Calculated properties

[r²SCAN] La5RhS4 in I4/m: density ρ = 5.92 g/cm³, energy above the lowest-energy combination of other phases = 43 meV per atom, cohesive energy = 5.76 eV atom⁻¹, D(EF) = 0.91 per eV per atom
[r²SCAN] SrSnTe₂ in P4/mmm: K0 = 39 GPa
[G0W0@r²SCAN] CsMgAs in P4/nmm: computed G0W0 band gap = 2.33 eV
[r²SCAN] La₃Ga₃Sb₂O₁₂ in Ia3̄d: heat of formation = -2.46 eV atom⁻¹
[r²SCAN] MgTaN₂ (001) surface in I4₁/amd (remark: on (001), next to N and Ta): r2SCAN E_act for surface dissociation of H₂ (gas-phase initial state) = 0.39 eV, Ea(H₂* dissociation, r2SCAN) = 0.52 eV, ETS for H₂ dissociation in r2SCAN = 0.39 eV, H₂ dissociated-state energy with the fragments next to each other (r2SCAN meta-GGA) = -0.17 eV
[r²SCAN+rVV10] Ag16MgCd7Si8Te8Se24 in Cm, no spin: density ρ = 5.56 g/cm³, cohesive energy = 3.26 eV atom⁻¹
[r²SCAN] YScCu₅Be₂Al₃ in C2: average volume per atom = 14.3 Å³ per atom
[r²SCAN] Tm2Ru2Sn in P4/mbm: K0 = 118 GPa
[r²SCAN] monoclinic MoO₂ (010) surface in P2₁/c: r2SCAN E_ads(H₂, molecular) = -0.29 eV
[r²SCAN] NiNb₄Se₈ in P6₃/mmc: shear elastic modulus = 49 GPa, Young's modulus E = 118 GPa
[r²SCAN] Zr₂TeO₆ in P2₁/c: density ρ = 5.88 g/cm³, energy above the lowest-energy combination of other phases = 39 meV per atom, cohesive energy = 6.23 eV atom⁻¹
[an independent-particle absorption spectrum (r²SCAN, shifted to HSE06's gap)] Gd₁₂Ga₄O₂₃ in Pm, gap: HSE06, wavelength: 589, thickness: 500: computed optical absorption edge minus bandgap = 0.22 eV, index of refraction at 589 nm = 2.09, birefringence value (Δn) at λ = 589 nm = 0.030
[r²SCAN] Sc₂SbSe in Pnma: elongation of the equilibrium morphology = 1.08, Wulff shape flatness = 1.03, percentage of total facet area from the dominant form in the equilibrium morphology = 30 %, ⟨γ⟩_Wulff = 0.84 J m⁻², formation energy of a 5 nm nanoparticle = -1.338 eV atom⁻¹, degree of sphericity of the equilibrium crystal habit = 0.95
[r²SCAN+rVV10] Ba₄Sr₈Ca₄LaAsS₁₆ in I4/m, neutral sulfur vacancy, at the S-rich extreme: formation energy = 5.23 eV
[r²SCAN] Se₂S in C2: density ρ = 3.67 g/cm³, energy above the lowest-energy combination of other phases = 36 meV per atom, cohesive energy = 2.63 eV atom⁻¹
[GGA-PBEsol] HfTaMoTl in I4/mmm: density ρ = 13.46 g/cm³, energy above the lowest-energy combination of other phases = 86 meV per atom, D(EF) = 0.86 per eV per atom
[r²SCAN] LiRu16Zn2Al in C2/m: average volume per atom = 13.6 Å³ per atom
[HSE] BaTi5O11 in P21/c: average volume per atom = 11.8 Å³ per atom; vs measured: volume = 11.77 Å³/atom (diffraction)
[r²SCAN+rVV10] K₆Ba₆In₅AlP₁₂ in P2/c: heat of formation = -0.83 eV atom⁻¹
[GGA-PBEsol] Hf₄AgB₆Bi in P3m1: computed bandgap = 0.00 eV
[r²SCAN] CeCo₂P₂ in P4/nmm (remark: the magnetic order is undecided): net magnetic moment μ = 0.00 μB per atom
[r²SCAN] Ta in Pm-3n: net magnetic moment μ = 0.00 μB per atom
[r²SCAN] SrMo₄Re₂Se₈ in P1̄: K0 = 65 GPa
[HSE] LiBaCuS₂ in Fddd: computed bandgap = 1.89 eV
[r²SCAN] Tl2GeO3 in C2/c, (11-1) surface: surface energy σ = 0.24 J m⁻²
[r²SCAN] B7C2N7 in Cm: density ρ = 2.20 g/cm³, energy above the lowest-energy combination of other phases = 44 meV per atom, cohesive energy = 6.92 eV atom⁻¹
[r²SCAN] IrPd₃Sb₄ (101̄3) surface in P3̄m1: surface energy σ = 0.81 J m⁻²
[r²SCAN+rVV10] NaNbSeS (0001) surface in P6₃mc (remark: may be polar): surface energy σ = 0.86 J m⁻²
[r²SCAN] GdAg₂₄AlRh₆F₄₈ in P1: density ρ = 6.43 g/cm³, energy above the lowest-energy combination of other phases = 10 meV per atom, cohesive energy = 3.57 eV atom⁻¹
[HSE] RaSr₂(O₂)₃ in C2/c: computed bandgap = 4.59 eV
[r²SCAN] Ti₂MoBe (102) surface in P4/mmm: WF = 4.32 eV
[r²SCAN] NbGe₂ in I4/mmm, spin-unpolarized: K0 = 151 GPa